Simulation summary

double perovskite Cs2NaBiI6, -1.5% biaxial strain in the (111) plane | PW91 | calculated bandgap: 2.1 eV
TiNi2Sb (P63/mmc), on the lattice of HfNi2Sb | LDA | calculated bandgap: 0.0 eV
CaMnAsBi (I4/mmm), +1.5% biaxial strain in the (001) plane | HSE03 (remark: doubtful: the step to a band edge, which was taken from another method's bands, may not hold here) | calculated bandgap: 0.3 eV
ordered InAs0.6Sb0.4 (I-4m2), -2.4% biaxial strain in the (001) plane | PBE | calculated bandgap: 0.0 eV; vs measured: InAs0.6Sb0.4 (random alloy without CuPt ordering, F-43m): band gap = 0.12 eV (film, 13 K, photoluminescence)
ordered WSe1.75Te0.25 (P3m1), -3.6% biaxial strain in the (0001) plane | revPBE | calculated bandgap: 0.6 eV
AlInO3 (R3c), at 10 GPa | HSE06@PBE | calculated bandgap: 4.0 eV
ordered Zr0.5Ti0.5O2 (Pmn21), -1.5% biaxial strain in the (001) plane, other dimensions held | PBE | calculated bandgap: 2.2 eV; vs measured: unstrained Zr0.5Ti0.5O2 (alloy, Pbcn): band gap = 3.65 eV (diffuse reflectance at room temperature)
ordered Li0.75Na0.25 (Fm-3m) | LDA | calculated bandgap: 0.0 eV